- BaZrO<sub>2</sub>Cl<sub>2</sub> (P4mm, no. 99), at 8 GPa: HSE06@PBE calculated band-gap energy 3.98 eV
- MgSiAs2 (I-42d), on the lattice of MgSiP2: GLLB-SC calculated band-gap energy 1.63 eV [experiment: unstrained MgSiAs2 (I-42d): band gap 1.83 eV]
- MgZn<sub>5</sub>S<sub>4</sub>Te<sub>2</sub> (P3m1, no. 156), +4.5% biaxial strain in the (0001) plane, other dimensions held: HSE06@PBE calculated band-gap energy 1.11 eV
- Al<sub>2</sub>SbAs (F-43m, no. 216): HSE06 calculated band-gap energy 1.24 eV
- orthorhombic perovskite SrZrO<sub>3</sub> (Pnma, no. 62): HSE06@PBE calculated band-gap energy 5.71 eV
- CuAlCl<sub>4</sub> (P-42c, no. 112), +1% uniaxial strain along [001], other dimensions held: PBEsol calculated band-gap energy 2.59 eV [experiment: unstrained CuAlCl4 (P-42c): optical gap 4.39 eV (powder, diffuse reflectance)]
- Ga₂AsBr (R3m, No. 160), (0001) in-plane biaxial strain of -0.5%: PBE+SOC calculated band-gap energy 1.07 eV
- Pt<sub>2</sub>Ni<sub>2</sub>GeSi<sub>3</sub> (Pm, no. 6), -0.75% uniaxial strain along [100]: PBE calculated band-gap energy 0.00 eV
- vacancy-ordered double perovskite Rb<sub>2</sub>TeBr<sub>6</sub>: PBE0@PBE calculated band-gap energy 3.35 eV [experiment: optical gap 2.07 eV (powder, UV-visible absorption edge)]
- InAl<sub>2</sub>P<sub>3</sub> (P3m1, no. 156): PBE0@PBE calculated band-gap energy 2.57 eV
- PbSnS<sub>2</sub> (P4mm, no. 99): HSE06@PBE calculated band-gap energy 0.74 eV [experiment: PbSnS2 (Pnma): optical gap 1.05 eV]
- RbKBrI (P4/mmm), +2.4% biaxial strain in the (001) plane: PBE0 calculated band-gap energy 5.62 eV
- InGa<sub>2</sub>ScN<sub>4</sub> (P3m1, no. 156): GW (G0W0 from PBE) calculated band-gap energy 1.97 eV
- Ba<sub>2</sub>MgIrO<sub>6</sub> (Fm-3m, no. 225), at 20 GPa: SCAN (remark: not the ground state) calculated band-gap energy 0.00 eV
- tetragonal SrHfO<sub>3</sub> (I4/mcm, no. 140): PBEsol calculated band-gap energy 4.02 eV [experiment: SrHfO3 (cubic perovskite, Pm-3m): band gap 6.1 eV]
- Y<sub>2</sub>Sc<sub>5</sub>N<sub>7</sub> (Immm, no. 71): PBEsol calculated band-gap energy 0.00 eV
- GaVO<sub>4</sub> (Cmmm, no. 65), at 15 GPa: GW (G0W0 from PBE) calculated band-gap energy 1.56 eV
- HfZrW2Re2 (Imm2): PBE calculated band-gap energy 0.00 eV
- marcasite-type RuSb<sub>2</sub>: HSE06 calculated band-gap energy 0.51 eV [experiment: band gap 0.3 eV (powder, 300 K, thermal activation of conductivity)]
- ScAg<sub>4</sub> (I4/m, no. 87), at 2 GPa: PBEsol calculated band-gap energy 0.00 eV
- LaScO3 (P3m1), at 12 GPa: GW (G0W0 from PBE) (remark: doubtful: the step to a band edge, which was taken from another method's bands, may not hold here) calculated band-gap energy 5.51 eV [experiment: LaScO3 (Pnma) at ambient pressure: band gap 6.0 eV (onset of optical conductivity)]
- AlInGa₄P₄As₂ (Cm, #8): HSE06 calculated band-gap energy 2.00 eV
- InGaAl₂P₄ (R3m, #160), (0001) in-plane biaxial strain of -2%: vdW-DF2 calculated band-gap energy 1.18 eV
- BP (P6<sub>3</sub>/mmc, no. 194): HSE06 calculated band-gap energy 0.40 eV [experiment: BP (F-43m): band gap 2.0 eV (300 K)]